First-principles data

LDA gives In5AlP6 (indium aluminum phosphide) (space group #115) a volume per atom of 24 Å³/atom.

HSE06 gives BaAg2SnS4 (barium silver tin sulfide) (space group #23) a calculated band gap of 1.4 eV. Measurements on it find a band gap of 1.77 eV (powder, UV-Vis-NIR diffuse reflectance).

PET-MAD-S 1.6+D3(BJ) (machine-learned potential) gives Li5PS (space group P4/mmm) (+0.8% uniaxial strain along [001]) a volume per atom of 14 Å³/atom.

MS2 predicts that intermetallic CoAuIn3 (space group #156) has a DOS near EF (about ±0.2 eV) of 0.332 states/eV per atom.

r2SCAN gives intermetallic Hf4PtZn (space group #65) a volume per atom of 19 Å³/atom.

PET-MAD-S 1.6 (machine-learned potential) gives Ga3BP4 (space group #38) a ΔEf of -0.3 eV per atom.

OFR2 gives CoPSe (space group #198) a volume per atom of 14 Å³/atom.

SCAN predicts that TiN (space group P-62m) (on the lattice of TiO) has a DOS near EF (about ±0.2 eV) of 0.680 states/eV per atom.